crystal	symmetry	case	theory	result	observed
bcc rubidium	-	under 6 GPa	DFT-r2SCAN	electron-phonon coupling constant λ 0.247; electrons' mean free path at 300 K 12.25 nm	-
Hf2TiCN2	P3m1	-	DFT-r2SCAN	elastic constant C33 476.6 GPa; elastic constant C44 192.2 GPa; Drude plasma energy (mean over directions) 5.901 eV; Drude plasma energy (in the basal plane) 6.339 eV; Drude plasma energy (along c) 4.908 eV; resistivity times mean free path, ρλ (mean over directions) 10.23 10⁻¹⁶ Ω m²	-
aluminum (Al)	Fm-3m	uniaxial [001] strain of -1%	DFT-r2SCAN	resistivity from phonons at 300 K (in the basal plane) 2.080 μΩ cm; resistivity from phonons at 300 K (along c) 2.086 μΩ cm; electron-phonon coupling constant λ 0.367; electrons' mean free path at 300 K 27.88 nm	unstrained Al (Fm-3m): resistivity 2.8 μΩ cm (bulk value), resistivity 2.82 μΩ cm (bulk), electron–phonon coupling constant 0.38 (by McMillan's formula, inverted McMillan formula from Tc and the Debye temperature)
c-boron nitride	-	-	DFT (LDA)	theoretical band gap 4.38 eV	band gap 6.5 eV (cubic)